Computed values

## Sn(PO4)F (P4/n), (001) surface
r²SCAN results
γ_surf: 0.54 J/m²

## Zr2NbSi2 (#12)
r²SCAN results
compression modulus: 144 GPa

## Cd4Ta2O9 (#165), (10-14) surface plane
r²SCAN results
γ_surf: 0.99 J/m²

## CaY6TcSi8O28 (#1)
r²SCAN results
remark: the magnetic order is undecided
max. atomic moment: 1.74 μB

## Mn13Ge2I24 (P-3), (01-11) surface
r²SCAN results
remark: perhaps lowered by a distortion
γ_surf: 0.08 J/m²

## Mg16O15 (#47)
r²SCAN results
total magnetic moment per atom: 0.00 Bohr magnetons per atom

## CsY3Te4 (#166), (0001) surface plane, alternative termination
GGA-PBEsol results
γ_surf: 0.50 J/m²

## WO3 (#13)
r2SCAN+U results
total magnetic moment per atom: 0.00 Bohr magnetons per atom

## Zn11InTe8Se4 (#1)
r2SCAN+rVV10 results
calculated density: 5.61 g/cm³
decomposition energy ΔE_d (compound minus competing phases): 57 meV per atom
E_coh: 2.73 eV atom⁻¹

## Ta2CSe (#164)
r²SCAN results
compression modulus: 72 GPa

## CuCdZnTe3 (Cm)
r2SCAN+rVV10 results
total magnetic moment per atom: 0.00 Bohr magnetons per atom

## Sn2SeS3 (#166)
r2SCAN+rVV10 results
total magnetic moment per atom: 0.00 Bohr magnetons per atom

## HfTiC2 (#166), (10-14) surface plane
r²SCAN results
E_ads(N) from r2SCAN: -0.32 eV

## Bi2S3 (#166)
r²SCAN results
volume: 27.3 A^3/atom
observed: Bi2S3 (Pnma): volume = 25.35 Å³/atom (diffraction)

## KTi6Bi4Sb4 (#191)
r2SCAN+rVV10 results
ΔE_f: -0.46 eV atom⁻¹

## Ti4C3N (#221)
r²SCAN results
G-modulus: 210 GPa
E: 502 GPa

## CdZn3Te4 (#121)
r2SCAN+rVV10 results
compression modulus: 50 GPa

## CsAgZrTe2S (#11)
r2SCAN+rVV10 results
total magnetic moment per atom: 0.00 Bohr magnetons per atom

## GeAs2O7 (#2)
r2SCAN+rVV10, averaged at 300 K results
avg. m_h*: 6.30 mₑ

## CsSr2Ni2Ir4Ge2Si2As2 (#139)
r²SCAN results
volume: 20.0 A^3/atom

## AlSiAs4Te3 (#147), hydrogen interstitial (H_i)
the study of a defect (r2SCAN+rVV10, against HSE06's band edges) results
defect formation energy at mid-gap under the most favorable growth conditions: 1.24 eV

## Cu3ScTe3 (Imm2)
HSE results
calculated E_g: 1.47 eV

## CuGa2TaN4 (#31), hydrogen interstitial (H_i)
r2SCAN, against HSE06's band edges results
depth of the donor charge transition level from the CBM: 0.36 eV
E_A − E_V: 2.09 eV
ionization energy of the deepest defect level, measured from the nearer band edge: 0.36 eV
E_f(H_i⁺, E_F = E_VBM): -0.21 eV

## CrRuCl6 (#146)
r2SCAN+U+rVV10 results
max. atomic moment: 2.75 μB
magnetisation μ_0M: 0.00 T
energetic preference for ferromagnetism over the lowest-lying alternative ordering: -7 meV per magnetic atom

## MnGaO3 (#73)
HSE results
calculated E_g: 3.23 eV

## KSr2La2BiCu3O10 (#2)
r²SCAN results
volume: 14.7 A^3/atom

## NdZnAsO (#166), gap: HSE06, wavelength: 589, thickness: 500
r2SCAN with independent particles and HSE06's gap, where absorption reaches 1 per μm results
remark: by direct transitions alone, 0.89 eV above the indirect gap
photon energy at which the absorption coefficient reaches 1 μm⁻¹: 2.49 eV

## BaHgTe2 (#140)
HSE results
calculated E_g: 1.74 eV

## Zn47Cr15Zr2N64 (Cm)
r²SCAN results
calculated E_g: 1.26 eV

## Ag3Hg(AsO4)Te (#19)
r²SCAN results
calculated E_g: 0.49 eV

## Ba2CaMoO6 (#87)
r2SCAN+rVV10 results
electron DOS mass: 1.94 mₑ
hole density-of-states effective mass: 9.82 mₑ
minimum energy separation to the next conduction band for states near the CBM: 0.80 eV
lightest principal electron mass: 0.81 mₑ
electron effective mass in the heaviest direction: 1.07 mₑ
energy of the lowest opposite-spin conduction state above the conduction band minimum: 0.00 eV

## KLaCo3Ge3 (#129)
r2SCAN+rVV10 results
max. atomic moment: 1.29 μB
magnetisation μ_0M: 0.00 T
spin polarization ratio at the Fermi energy (absolute value): 0.00 %
energetic preference for ferromagnetism over the lowest-lying alternative ordering: -34 meV per magnetic atom